Calculated properties

- orthorhombic NiSc (Cmcm): HSE06 polycrystalline shear wave velocity 2.732 km/s, Θ_D (elastic) 359.6 K
- hexagonal BaCdOTe (P6_3mc): PBEsol formation energy from the elements -1.57 eV atom⁻¹
- tetragonal SrCa2LaNi (P4/mmm), (100)-plane biaxial strain: -1.5%: SevenNet-l3i5 (machine-learned potential) lowest optical phonon frequency at Γ (imaginary shown as negative) -56.20 cm^-1
- tetragonal CaCo2SiSb (I4mm), (001)-plane biaxial strain: -1.2%: HSE06 calculated electronic band gap 0.00 eV
- orthorhombic H5NCl2 (Imm2), at a pressure of 2 GPa: r2SCAN+D3(BJ) mean atomic volume 12.4 Å3/atom
- rhombohedral barium stannate (R-3c), in the PbSnO3 lattice: GW (G0W0@PBE) calculated electronic band gap 2.97 eV; vs experimental value: unstrained BaSnO3 (perovskite, Pm-3m): band gap 3.1 eV
- monoclinic Ca2Zn2SiGe (C2/m): PET-OMat-S (machine-learned potential) mean atomic volume 21.5 Å3/atom
- orthorhombic Al2In2PAsSb2 (Fmm2), uniaxial [100] strain of -2%: HSEsol calculated electronic band gap 0.72 eV
- hexagonal CsAcO2 (P6_3/mmc): r2SCAN static dielectric constant ε_0 18.0
- tetragonal Hg4SSe3 (P-4m2): PET-OMAD-S (machine-learned potential) (remark: without LO-TO splitting) highest optical phonon frequency at Γ 226 cm^-1
- orthorhombic CaZnSi (Cmcm): HSE06 calculated electronic band gap 0.00 eV
- MgWO4 (P21/c): GAM effective mass of electrons 0.81 m_0
- orthorhombic ScBa2TaO6 (Amm2): PET-OMAD-S (machine-learned potential) (remark: doubtful) mean atomic volume 13.8 Å3/atom
- trigonal Sc2N (P-3m1): SevenNet-l3i5 (machine-learned potential) second-order elastic constant C44 38.27 GPa, VRH Poisson's ratio 0.300
- hexagonal InCu (P6_3/mmc): r2SCAN+SOC D(E) averaged from about 0.2 eV below to about 0.2 eV above E_F 0.426 states/eV per atom, mean Fermi speed 10.57 10⁵ m/s
- monoclinic Cd2Si2AsSb3 (C2): r2SCAN+rVV10 orientationally averaged effective hole mass (harmonic average) 0.106 m_0
- cubic VFeCoGa (F-43m), +1.6% biaxial strain in (001), no Poisson relaxation: PBEsol D(E) averaged from about 0.2 eV below to about 0.2 eV above E_F 0.808 states/eV per atom, mean Fermi speed 1.476 10⁵ m/s, degree of spin polarisation around E_F 81.70 %, max. atomic spin moment m_s 0.575 μB, strain energy E_s 8.358 meV atom⁻¹, mean in-plane stress σ_∥ (positive = tensile) 7.116 GPa
- tetragonal AgScS2 (I-42d): WC effective mass of electrons 0.79 m_0
- B2 VRu (Pm-3m): MS0 formation energy from the elements -0.33 eV atom⁻¹
- rhombohedral Ca2AuB (R3m): r2SCAN phonon-limited basal-plane resistivity at 300 K 24.17 μΩ cm, phonon-limited electrical resistivity ρ_c at 300 K 58.72 μΩ cm, electron-phonon interaction constant lambda 0.417, 300 K electron mean free path 6.811 nm
- monoclinic PbGeSn2S3Se (Pm): PBEsol polycrystalline shear wave velocity 1.801 km/s, Θ_D (elastic) 207.3 K
- monoclinic Nb4AsP3 (C2): r2SCAN mean atomic volume 16.3 Å3/atom
- tetragonal Zr2Al (I4/mcm), in the Zr2Si lattice: PBEsol D(E) averaged from about 0.2 eV below to about 0.2 eV above E_F 0.993 states/eV per atom, direction-averaged Drude plasma frequency 4.044 eV, unscreened plasma energy in the basal plane 3.715 eV, ω_p ∥ c 4.631 eV, ⟨ρλ⟩ (orientational average) 11.29 10⁻¹⁶ Ω m², basal-plane ρλ 13.24 10⁻¹⁶ Ω m²
- hcp Al (P63/mmc): PBEsol mean atomic volume 16.3 Å3/atom; vs experimental value: Al (Fm-3m): volume 16.60 Å³/atom (diffraction)